DFT results

Mg2SnHg2S5 (R3m) was studied in DFT (r2SCAN), where its E_form equals -0.74 eV per atom. NiAgAu2In2 (P3m1) was studied in DFT (r2SCAN), where its E_form equals -0.08 eV per atom. CaLi2SiTe4 (I-42m) was studied in hybrid DFT (HSE06) (remark: doubtful: it includes the strain energy of another functional's geometry), where its E_form equals -0.91 eV per atom. Within hybrid DFT (HSE06), FeCo6Pd (Pmm2) (remark: doubtful: it includes the strain energy of another functional's geometry) is found to have an E_form of -0.03 eV per atom. Ta3Ni4 (I4/mmm) was studied in DFT (LDA) (remark: doubtful: it includes the strain energy of another functional's geometry), where its E_form equals -0.27 eV per atom. Within DFT (r2SCAN), TaPt2 (Immm) is found to have an E_form of -0.79 eV per atom. Within DFT (PBEsol), CdZn5O6 (P3m1) is found to have an E_form of -1.37 eV per atom. Within DFT (PBEsol), D022 VPt3 (I4/mmm) is found to have an E_form of -0.48 eV per atom. When it is measured, the formation enthalpy is -110 kJ/mol, or -0.284 eV/atom (direct synthesis calorimetry at 1473 K). Within DFT (r2SCAN), Sc3Pd2Al3Ga (P-6) is found to have an E_form of -0.85 eV per atom. TiCr5Al2 (P-4m2) was studied in DFT (r2SCAN), where its E_form equals 0.11 eV per atom. MnV2S6 (C2/m) was studied in RPA@PBEsol (remark: doubtful: it includes the strain energy of another functional's geometry), where its E_form equals -0.90 eV per atom. CuAsSe4 (C2/m) was studied in AM05 (remark: doubtful: it includes the strain energy of another functional's geometry), where its E_form equals -0.01 eV per atom. BaRhSbO6 (P-31c) was studied in vdW-DF-C09 (remark: doubtful: it includes the strain energy of another functional's geometry), where its E_form equals -1.64 eV per atom. Ta2NbRe4 (C2/m) was studied in MACE-MPA-0 (machine-learned potential), where its E_form equals -0.16 eV per atom. SrSnO2Br2 (P4mm) was studied in rev-vdW-DF2, where its E_form equals -1.81 eV per atom. Within DFT (LDA), YNaPb2S4 (P2/m) is found to have an E_form of -1.25 eV per atom. PtTaNbTe6 (Cm) was studied in mBEEF (remark: doubtful: it includes the strain energy of another functional's geometry), where its E_form equals -0.41 eV per atom. Within DFT (PBEsol), Zr6N (P-31m) is found to have an E_form of -0.58 eV per atom. Within DFT (r2SCAN), Hg3AsCl2Br (Pm) (remark: doubtful: it includes the strain energy of another functional's geometry) is found to have an E_form of -0.49 eV per atom. CoPdNiSi6 (P3m1) was studied in OFR2, where its E_form equals -0.35 eV per atom. Within DFT (r2SCAN), NaInTiF6 (P312) is found to have an E_form of -3.17 eV per atom. Within hybrid DFT (HSE06), NaBaPbNbO6 (F-43m) is found to have an E_form of -2.17 eV per atom. BaMg2LaNi (P4/mmm) was studied in SevenNet-l3i5 (machine-learned potential), where its E_form equals -0.04 eV per atom. Within BLYP, RbFeO6I (P312) (remark: doubtful: it includes the strain energy of another functional's geometry) is found to have an E_form of -0.65 eV per atom.